- InGa<sub>3</sub>Al<sub>2</sub>P<sub>6</sub> in #156: SevenNet-0 (machine-learned potential) elastic constant C44 25.04 GPa, Poisson's ratio (Hill average) 0.324, Vickers hardness (empirical estimate) 4.345 GPa, longitudinal speed of sound in a polycrystal 5.542 km/s, transverse speed of sound in a polycrystal 2.829 km/s, elastic Debye temperature 338.3 K
- columbium (Nb) in #229: PBEsol elastic constant C44 17.77 GPa, melting point 2661 K, Poisson's ratio (Hill average) 0.423, longitudinal speed of sound in a polycrystal 5.028 km/s, transverse speed of sound in a polycrystal 1.839 km/s, elastic Debye temperature 239.6 K; vs experiment: C44 28.7 GPa (single crystal, 300 K), melting point 2468 °C (bcc, polycrystal, reactor grade, unalloyed), Poisson's ratio 0.4 (polycrystal, 295 K), longitudinal speed of sound 4.92 km/s (polycrystal, 293 K), transverse speed of sound 2100 m/s (bcc), Debye temperature 277 K (calorimetric, low-temperature specific heat)
- TiSi3C4 in P3m1: PET-OMat-S (machine-learned potential) elastic constant C44 61.55 GPa, Poisson's ratio (Hill average) 0.261, longitudinal speed of sound in a polycrystal 9.954 km/s, transverse speed of sound in a polycrystal 5.663 km/s, elastic Debye temperature 837.7 K
- MoSSe in #156: rev-vdW-DF2 elastic constant C44 12.86 GPa, Poisson's ratio (Hill average) 0.234